Simulation summary

According to PET-OMAD-S (machine-learned potential), ZnCd₂SeTe₂ (P3m1, No. 156) has an enthalpy of formation of -0.40 eV/atom.

According to vdW-DF-cx, HfZn₃ (P6₃/mmc, No. 194) has an electronic density of states near the Fermi level (within about 0.2 eV) of 0.411 states/eV per atom.

According to PBEsol, B₄N₃As (P3m1, No. 156) (+1.2% isotropic strain within the (0001) plane) (remark: doubtful) has a strain energy per atom of 0.697 meV/atom.

At the HSE06 level, GaAl₂SbP₂ (Cm, No. 8) (remark: doubtful) shows an electron effective mass of 0.34 m₀.

Experiment gives unstrained SiC (3C, F-43m) a smallest direct gap of 6.0 eV (298 K). At the PBE0 level, SiC (P42/mnm) (-1% uniaxial strain along [100]) shows a calculated E_g^dir of 4.509 eV.

At the mBEEF level, Li₂AuCoO₄ (Pm, No. 6) (remark: doubtful: it includes the strain energy of another functional's geometry) shows an enthalpy of formation of -1.26 eV/atom.

According to PBE0, Ag₂LuGaSe₄ (I-4, No. 82) has a bulk modulus of 50 GPa.

At the r2SCAN+rVV10 level, orthorhombic GeS (Pnma, No. 62) (remark: without LO-TO splitting) shows a highest Γ-point phonon frequency of 338 1/cm.

According to MACE-MPA-0 (machine-learned potential), HfNi2Cu (I4/mmm) has a c44 of 102.9 GPa, a ν_H of 0.315, a longitudinal acoustic velocity (polycrystalline average) of 4.823 km/s, a transverse acoustic velocity v_T in polycrystalline form of 2.505 km/s and a Debye temperature Θ_D from the average sound velocity of 351.4 K.

According to r2SCAN, RbNbO₃ (R3m, No. 160) (lattice parameters set to KNbO₃ values) has a frequency of the lowest Γ-point optical mode (negative values denote imaginary frequencies) of 174.5 1/cm, an average high-frequency dielectric constant of 5.097, a static refractive index n(0) averaged over directions of 2.258 and a linear birefringence (e-ray index minus o-ray index) of -0.094.

In the lab, AgAlSe2 (I-42d) shows a band gap of 2.55 eV. According to B3PW91, AgAlSe₂ (P3m1, No. 156) has a calculated energy gap of 2.08 eV.

At the r2SCAN+D3(BJ) level, CClF₃ (Cmc2₁, No. 36) (remark: without LO-TO splitting) shows a highest Γ-point phonon frequency of 1170 1/cm.

At the HSE03 level, HfTiAg (P4/nmm, No. 129) shows a mean atomic volume of 18.9 Å3/atom.

At the PBEsol+SOC level, Mg₂NiAg (P4/mmm, No. 123) shows an electronic density of states near the Fermi level (within about 0.2 eV) of 0.457 states/eV per atom.

According to r2SCAN, ordered Sn₀.₅Ge₀.₅ (P-6m2, No. 187) has a mean atomic volume of 29.1 Å3/atom.

At the PBEsol level, ordered Mg₀.₅Zn₀.₅Lu (P4/mmm, No. 123) (lattice parameters set to MgLa₂Zn values) shows a ρ(300 K) of 44.2 μΩ-cm.